Simulation summary

r2SCAN+rVV10 run on α-BeCl₂ finished: calculated lowest direct bandgap = 7.21 eV
DFT-PBE run on W₃VHf₂ (space group R3̄m) finished: average volume per atom = 17.9 Å3/atom
DFT-PBE run on Al₃Ni₂La (space group Cmcm) finished: bulk modulus = 98 GPa
DFT-r2SCAN run on GdBaSb (space group I4/mmm) finished: maximum local magnetic moment = 7.57 μ_B, J_s = 0.87 T, spin polarization ratio at the Fermi energy (absolute value) = 53 %, energetic preference for ferromagnetism over the lowest-lying alternative ordering = 11 meV per magnetic atom
r2SCAN, on the structure from r2SCAN run on HfLuHO₃ (space group P2₁) finished: optical relative permittivity at the r²SCAN level = 4.36
DFT-HSE06 run on Hg2GeTe4 (space group I-42m) finished: calculated lowest direct bandgap = 0.36 eV [expt.: Hg2GeTe4 (I-4): band gap 0.4 eV (polycrystal, Goldsmid-Sharp estimate from the measured Seebeck maximum)]
DFT-r2SCAN run on Co₅Ta₄Si₃ (space group C2/m) finished: ΔE_f = -0.49 eV/atom
DFT-r2SCAN run on Be₅SrN₄ (space group I4̄) finished: net spin moment = 0.00 μB per atom
DFT-r2SCAN run on ZrPb₃O₈ (space group R3̄) finished: average volume per atom = 12.6 Å3/atom
r2SCANh run on Mn₂Na₂Cl₇ (space group C2/m) finished: calculated lowest direct bandgap = 0.82 eV, density ρ = 2.58 g/cm³
r2SCAN+rVV10 run on KZnP (space group P-6m2) finished: average volume per atom = 23.8 Å3/atom [expt.: KZnP (P63/mmc): volume 24.48 Å³/atom (diffraction)]
r2SCAN+rVV10 run on AcLaS₃ (space group Pnma) finished: reaction energy for loss of solid sulfur = 2.90 eV per S atom, first-step mass loss due to S release = 3.5 %